DFT results

With HSE06, we obtain for MgTiN2 (Pnma) a computed smallest direct gap of 1.652 eV.
Calculations on 4H-GaSe (shear strain of +3.6% between the [112̄0] and [0001] directions) with MVS yield a computed smallest direct gap of 2.465 eV. Experiment gives GaSe (P63mc) a band gap of 3.5 eV (film, 1 layer, 77 K, scanning tunnelling spectroscopy).
With r2SCAN0, we obtain for ordered SnS₀.₅Se₁.₅ (No. 8) a computed smallest direct gap of 3.492 eV.
With QSGW, we obtain for COS (No. 160) a computed smallest direct gap of 9.596 eV.
With PBEsol+SOC, we obtain for PbGe₃Te₄ (No. 166) (remark: doubtful: the gap is so narrow that the bands may be crossed or inverted) a computed smallest direct gap of 0.164 eV.
Calculations on InAlSe3 (Cmc21) (+1.5% biaxial strain in the (010) plane) with DD-RSH-CAM yield a computed smallest direct gap of 2.369 eV.
With DSH, we obtain for Bi₂O₃ (No. 159) ((0001) biaxial strain, ε = -1.2%) a computed smallest direct gap of 2.675 eV. Measurements on unstrained Bi2O3 (β, tetragonal, P-421c) find a band gap of 2.58 eV.
Calculations on C10H12N2 (Cc) (at 2 GPa) with r2SCAN0 yield a computed smallest direct gap of 4.798 eV.
With rMGGAC, we obtain for C₇H₉NO₂S (No. 1) ((100) biaxial strain, ε = +1.5%) a computed smallest direct gap of 4.639 eV.
Calculations on K₃Li₂Nb₅O₁₅ (No. 127) ((110) biaxial strain, ε = +1.5%) with HISS yield a computed smallest direct gap of 4.225 eV. Measurements on unstrained K3Li2Nb5O15 (P4bm) find a band gap of 3.2 eV (298 K).
With GW (G0W0 from HSE06), we obtain for GeC (No. 194) (uniaxial strain ∥ [0001]: -3.6%, transverse dimensions constant) a computed smallest direct gap of 0.885 eV.
With DD-r2SCANH, we obtain for CdBiO₂F (No. 11) a computed smallest direct gap of 4.734 eV.